| crystal | symmetry | system | functional | remark | result | experimental value |
|---|---|---|---|---|---|---|
| Sn3Ge11Si2 | P3m1 | - | PBE0 | doubtful | calculated max. energy gap near EF 0.565 eV; calculated E_LUMO − E_HOMO 0.565 eV | - |
| tantalum pentoxide (Ta2O5) | Cmmm | yttrium incorporated on the tantalum sublattice, 1 in every 8 substituted | GGA-PBEsol | doubtful: the moment doesn't fit the electron count, so bands are partly filled on this k-mesh | calculated max. energy gap near EF 2.314 eV; calculated E_LUMO − E_HOMO 0.000 eV | undoped Ta2O5 (phase not stated): band gap 4.2 eV (300 K) |
| silver copper sulfide (AgCuS) | Cmcm | neutral copper-on-silver antisite defect, 24 atoms per supercell | DD-r²SCANH | - | calculated max. energy gap near EF 1.017 eV; calculated E_LUMO − E_HOMO 1.017 eV | undoped AgCuS (room-temperature orthorhombic (beta), Cmc21): band gap 0.9 eV (optical diffuse reflectance) |
| InGa2Te3 | - | sheet | HSE03 | - | calculated max. energy gap near EF 2.017 eV; calculated E_LUMO − E_HOMO 2.017 eV | - |
| CaMoO4 | I41/amd | V substituting for Mo, 1 in 6 | r²SCAN+rVV10 | - | calculated max. energy gap near EF 3.631 eV; calculated E_LUMO − E_HOMO 0.299 eV | undoped CaMoO4 (tetragonal scheelite, I41/a): band gap 4.5 eV (single crystal, optical absorption) |
| HgGaTeI | - | 2D form | HSE03 | - | calculated max. energy gap near EF 2.195 eV; calculated E_LUMO − E_HOMO 2.195 eV | - |
| wolframite-type scandium tantalate | P2/c | hafnium incorporated on the tantalum sublattice, Hf doping level: 25% | DSH | - | calculated max. energy gap near EF 5.248 eV; calculated E_LUMO − E_HOMO 1.045 eV; total spin magnetic moment of the cell 1 μB; maximum local spin moment 0.437 μB | - |
| InGaPSb | I212121 | As substituting for P, 1 in 8 | HSE06 hybrid DFT | - | calculated max. energy gap near EF 0.926 eV; calculated E_LUMO − E_HOMO 0.926 eV | - |
| Rb2Zn2OS2 | C2/m | neutral zinc-site vacancy, 28 atoms per supercell | GGA-PBEsol | doubtful: the moment doesn't fit the electron count, so bands are partly filled on this k-mesh | calculated max. energy gap near EF 2.372 eV; calculated E_LUMO − E_HOMO 0.000 eV | - |
| iron phosphate (FePO4) | P-1 | neutral hydrogen interstitial, 36 atoms per supercell | GGA-PBEsol | - | calculated max. energy gap near EF 1.073 eV; calculated E_LUMO − E_HOMO 0.000 eV | - |
| ZnIn2S2Se2 | P1 | nickel incorporated on the zinc sublattice, 1 in every 5 substituted | HSE06 hybrid DFT | - | calculated max. energy gap near EF 2.192 eV; calculated E_LUMO − E_HOMO 2.192 eV; total spin magnetic moment of the cell 2 μB; maximum local spin moment 1.548 μB | - |
| MgZnO2 | C222 | neutral oxygen-site vacancy (site 1 of 2), 24 atoms per supercell | DD-r²SCANH | - | calculated max. energy gap near EF 3.882 eV; calculated E_LUMO − E_HOMO 3.882 eV | Mg0.5Zn0.5O (alloy): band gap 4.5 eV (film) |
| aluminum vanadate (AlVO4) | F-43m | germanium incorporated on the aluminum sublattice, 1 in every 8 substituted | r²SCAN+rVV10 | - | calculated max. energy gap near EF 3.517 eV; calculated E_LUMO − E_HOMO 0.000 eV | - |
| fergusonite LaNbO4 | C2/c | Ru substituting for Nb, 25% Ru | B3PW91 | doubtful | calculated max. energy gap near EF 2.104 eV | undoped LaNbO4 (monoclinic fergusonite, C2/c): band gap 4.35 eV (powder, UV-vis diffuse reflectance) |
| HfTi3O8 | Cm | - | HSE06 hybrid DFT | - | calculated max. energy gap near EF 3.817 eV; calculated E_LUMO − E_HOMO 3.817 eV | - |
| InGa5P3Sb3 | P1 | neutral native indium interstitial, 24 atoms per supercell | HSE06 hybrid DFT | - | calculated max. energy gap near EF 0.664 eV; calculated E_LUMO − E_HOMO 0.000 eV | - |
| NaMgLaWO6 | C2/m | - | r²SCAN+rVV10 | - | calculated max. energy gap near EF 3.563 eV; calculated E_LUMO − E_HOMO 3.563 eV | - |
| Fr2TaSCl5 | I4mm | - | B3LYP | - | calculated max. energy gap near EF 3.784 eV; calculated E_LUMO − E_HOMO 3.784 eV | - |
| beryllium diphosphide (BeP2) | P21/c | neutral copper interstitial, 24 atoms per supercell | HSE06 hybrid DFT | - | calculated max. energy gap near EF 1.504 eV; calculated E_LUMO − E_HOMO 0.000 eV | - |
| K4Cu2PSb | Amm2 | cesium incorporated on the potassium sublattice (site 1 of 2), 1 in every 16 substituted | HSE06 hybrid DFT | - | calculated max. energy gap near EF 1.746 eV; calculated E_LUMO − E_HOMO 1.746 eV | - |
| Sn2Si5CGe6 | P1 | - | HSE06 hybrid DFT | - | calculated max. energy gap near EF 0.910 eV; calculated E_LUMO − E_HOMO 0.910 eV | - |
| AgCu2BiF8 | I422 | Fe substituting for Cu, 1 in 4 | r2SCAN meta-GGA | doubtful | calculated max. energy gap near EF 1.222 eV | - |
| Rb2CaThSe4 | P2/m | neutral native thorium interstitial, 32 atoms per supercell | SCAN0 | doubtful: the moment doesn't fit the electron count, so bands are partly filled on this k-mesh | calculated max. energy gap near EF 2.338 eV; calculated E_LUMO − E_HOMO 0.000 eV; total spin magnetic moment of the cell 1 μB; maximum local spin moment 0.189 μB | - |
| Mg4CdZn3O8 | P1 | - | HSE06 hybrid DFT | - | calculated max. energy gap near EF 2.953 eV; calculated E_LUMO − E_HOMO 2.953 eV | - |